At the PBEsol+U+SOC level, monoclinic Gd$_{3}$Rb$_{2}$TlS$_{6}$ (C2/m) shows a net magnetic moment μ of 1.7 μ_B/atom. According to rVV10, orthorhombic Pd$_{4}$Ni (Immm) (keeping the Rh$_{4}$Ni lattice) has a net magnetic moment μ of 0.4 μ_B/atom. At the LDA level, cubic WCo$_{2}$ (Fd$\bar{3}$m) (keeping the TaCo$_{2}$ lattice) shows a net magnetic moment μ of 0.1 μ_B/atom. According to r²SCAN, tetragonal FeBe$_{3}$ (P4/mmm) (uniaxially strained by +1.6% along [110]) (remark: not the ground state) has a net magnetic moment μ of 0.0 μ_B/atom. At the HSE06 level, tetragonal CeRuAsO (P4/nmm) shows a net magnetic moment μ of 0.2 μ_B/atom. At the PBEsol+U level, rhombohedral MgFeF$_{6}$ (R$\bar{3}$) (+2.4% biaxial strain parallel to (0001)) shows a net magnetic moment μ of 0.5 μ_B/atom. According to TASK, monoclinic CaFeOSe (P2$_{1}$) has a net magnetic moment μ of 0.0 μ_B/atom. Experiment gives unstrained Mn2CoGe (F-43m) a saturation moment per atom of 0.7475 μB (polycrystal, 5 K, SQUID). According to GGA-PBEsol, Mn2CoGe (F-43m) (-1.5% uniaxial strain along [001]) has a net magnetic moment μ of 0.8 μ_B/atom. At the GGA-PBEsol level, hexagonal Gd$_{2}$O$_{3}$ (strained +3.38% in shear between [1$\bar{1}$00] and [0001]) shows a net magnetic moment μ of 2.8 μ_B/atom. In the lab, FeCo2Sn (Fm-3m) shows a saturation moment per atom of 1.295 μB (film, 5 K, magnetometry). At the r²SCAN level, Heusler FeCo$_{2}$Sn (Fm$\bar{3}$m) shows a net magnetic moment μ of 1.5 μ_B/atom. According to r2SCAN+SOC, orthorhombic V$_{3}$Ge$_{2}$Sn (Imm2) (remark: doubtful) has a net magnetic moment μ of 0.6 μ_B/atom. According to r²SCAN, Ti3AuN (Pm-3m) (+2% (001) biaxial strain) has a net magnetic moment μ of 0.2 μ_B/atom. According to HSE06, orthorhombic SrMnSnSb (Cmcm) has a net magnetic moment μ of 1.1 μ_B/atom. At the LDA level, orthorhombic Hf$_{3}$VCN$_{3}$ (Pmmm) (remark: doubtful) shows a net magnetic moment μ of 0.2 μ_B/atom. At the LDA level, Cu2MnI4 (I-42m) shows a net magnetic moment μ of 0.0 μ_B/atom. At the r2SCAN+rVV10 level, YCo4Sn (Cmmm) shows a net magnetic moment μ of 1.2 μ_B/atom. At the LDA (VWN) level, cubic TiCo$_{4}$Ga (F$\bar{4}$3m) (keeping the LuCo$_{4}$Ga lattice) shows a net magnetic moment μ of 0.6 μ_B/atom. According to OFR2, cubic HfMnAuRh (F$\bar{4}$3m) has a net magnetic moment μ of 1.1 μ_B/atom. At the r2SCAN+rVV10 level, FePt2Cu (P4/mmm) shows a net magnetic moment μ of 1.0 μ_B/atom. At the AM05+SOC level, orthorhombic MnPt (Pmma) shows a net magnetic moment μ of 0.0 μ_B/atom. At the r2SCAN+rVV10 level, trigonal TiWCrC$_{3}$ (P3m1) shows a net magnetic moment μ of 0.4 μ_B/atom. At the r²SCAN level, orthorhombic Ti$_{3}$Zn$_{2}$In (Cmmm) shows a net magnetic moment μ of 0.5 μ_B/atom. In the lab, Mn2Sn (P63/mmc) shows a saturation moment per atom of 0.9 μB. According to PBEsol+SOC, tetragonal Mn$_{2}$Sn (I4/mmm) has a net magnetic moment μ of 1.4 μ_B/atom. According to WC, tetragonal Sc$_{2}$NbVSi$_{2}$ (P$\bar{4}$m2) (remark: doubtful) has a net magnetic moment μ of 0.0 μ_B/atom. According to optB86b-vdW, full-Heusler MnRh2Sb (Fm-3m) has a net magnetic moment μ of 1.2 μ_B/atom. At the GGA-PBEsol level, tetragonal La$_{6}$MnZnN$_{2}$ (I4/mmm) (-1.2% biaxial strain parallel to (110)) shows a net magnetic moment μ of 0.3 μ_B/atom. According to HSE06+D3(BJ), triclinic CoZnI$_{3}$Br (P1) has a net magnetic moment μ of 0.5 μ_B/atom. According to HSE06, L12 Fe$_{3}$Ga (Pm$\bar{3}$m) (-1% biaxial strain parallel to (001)) has a net magnetic moment μ of 2.1 μ_B/atom. At the revPBE0 level, monoclinic Li$_{2}$CrOF$_{5}$ (Cm) shows a net magnetic moment μ of 0.1 μ_B/atom. According to SCAN+rVV10, Mn3FeRu2Ni3Ga3 (Imm2) has a net magnetic moment μ of 1.0 μ_B/atom. At the HSE06 level, monoclinic FeC$_{2}$N$_{2}$S$_{2}$ (C2/m) (under uniaxial strain of +1.5% in the [100] direction, other dimensions fixed) (remark: not the ground state) shows a net magnetic moment μ of 0.6 μ_B/atom. According to WC, B2 NiMn (Pm-3m) (+3% uniaxial strain along [111]) has a net magnetic moment μ of 2.2 μ_B/atom.